* CaY3Al8 intermetallic (R3m, rhombohedral), biaxially strained by -3% in the (0001) plane, cell otherwise fixed: r²SCAN calculated electronic band gap 0.00 eV
* LaFeSe3 (Pnma): r²SCAN calculated electronic band gap 0.00 eV
* vanadium bromide (VBr3) (C2/m, monoclinic), moments aligned ferromagnetically: rVV10 calculated electronic band gap 0.00 eV
* BaRhIrSn2 (I-4m2), +2.4% biaxial strain in the (100) plane: HSE06 calculated electronic band gap 0.00 eV
* hafnium zirconium nitride (Hf2Zr2N3) (R3m, rhombohedral), +1.6% [0001] uniaxial strain: WC calculated electronic band gap 0.00 eV
* fcc Ar, under 6 GPa pressure: rVV10 calculated electronic band gap 9.08 eV; vs experiment: Ar (fcc, Fm-3m) at ambient pressure: band gap = 14.19 eV
* CsCl-type InPd, (111) biaxial strain, ε = -3%: HSE06 calculated electronic band gap 0.00 eV; vs experiment: unstrained InPd (B2, Pm-3m): band gap = 0 eV (a metal, no gap)
* iron zinc tin oxide (FeZnSn2O6) (R3, rhombohedral): r²SCAN calculated electronic band gap 0.00 eV
* Rh6CoNiAl8 intermetallic (I4/mmm, tetragonal), (001) biaxial strain, ε = -1.5%: r2SCAN+rVV10 calculated electronic band gap 0.00 eV
* MnNiSSe (Pmm2, orthorhombic), +2% [010] uniaxial strain: HSE06 calculated electronic band gap 0.00 eV
* C14H10N4S4 (C2/m, monoclinic): LDA calculated electronic band gap 0.00 eV
* BaK2MnO8V2 (P-3m1, trigonal), (11-20) biaxial strain, ε = +2%: EV93 calculated electronic band gap 1.85 eV
* lithium tantalum oxide (Li7TaO6) (R3, rhombohedral): PBE0 calculated electronic band gap 6.82 eV
* nickel molybdenum oxide (Ni2Mo3O8) (P6_3mc, hexagonal): GGA-PBEsol (remark: doubtful: this method may have relaxed the cell to another structure than the given one) calculated electronic band gap 0.00 eV; vs experiment: band gap = 1.7 eV (polar hexagonal A2Mo3O8 (kamiokite type), single crystal, optical transmittance)
* Ge2S3Se (Pm, monoclinic): rev-vdW-DF2 (remark: doubtful: the gap is so narrow that the bands may be crossed or inverted) calculated electronic band gap 0.03 eV
* C10H6Te2 (P-1, triclinic): r2SCAN+D3(BJ)-ATM calculated electronic band gap 2.12 eV
* MgPbSe2Sn3Te3 (Amm2, orthorhombic), (001) biaxial strain, ε = -0.5%: HSE06 calculated electronic band gap 0.55 eV
* AgAl4 intermetallic (R-3m, rhombohedral): optB88-vdW calculated electronic band gap 0.00 eV
* Cl10CsP2Rb3 (Pmm2, orthorhombic): LDA calculated electronic band gap 2.58 eV
* Pd2Cd (C2/m), on the lattice of Pd2In: r2SCAN+SOC calculated electronic band gap 0.00 eV
* fluorite-type F2Mg: r2SCAN+D3(BJ) calculated electronic band gap 7.39 eV; vs experiment: F2Mg (P42/mnm): optical gap = 11.8 eV (single crystal, approximate one-photon absorption edge)
* CuAu-type CuInS2, (001) biaxial strain, ε = +0.8%: HSE06 calculated electronic band gap 1.19 eV; vs experiment: unstrained CuInS2 (phase not stated): band gap = 1.45 eV (photocathode material)
* Hg2Mn2SeTe3 (P3m1, trigonal), keeping the Hg2Zn2SeTe3 lattice: GGA-PBEsol calculated electronic band gap 0.00 eV
* barium lanthanum titanium oxide (BaLaTi2O6) (P4/mmm, tetragonal), under 5 GPa pressure: v2-sregTM calculated electronic band gap 0.00 eV
* Nb2Co7 intermetallic (C2/m, monoclinic): r²SCAN calculated electronic band gap 0.00 eV
* CdMgSeTe (R3m, rhombohedral), (10-10) biaxial strain, ε = +2%: HSE06 calculated electronic band gap 1.59 eV
* U3Os2NiAl3 intermetallic (P-62m, hexagonal): vdW-DF-cx+SOC calculated electronic band gap 0.00 eV
* Bi2Sb4SeTe8 (Cm, monoclinic), biaxially strained by +3.6% in the (001) plane, cell otherwise fixed: r²SCAN calculated electronic band gap 0.42 eV
* Br3OV (Aem2, orthorhombic): DD-RSH-CAM calculated electronic band gap 4.60 eV
* Al3B4O12Y (R32, rhombohedral), under 16 GPa pressure: evGW@r2SCAN calculated electronic band gap 9.46 eV; vs experiment: Al3B4O12Y (R32) at ambient pressure: optical gap = 7.29 eV (vacuum-ultraviolet transmission cutoff)
* C2N2VW3 (P3m1, trigonal): HSE06 calculated electronic band gap 0.00 eV
* C14H24N2NiO15P4 (C2/c, monoclinic), under 0.5 GPa pressure: HSE06 calculated electronic band gap 4.08 eV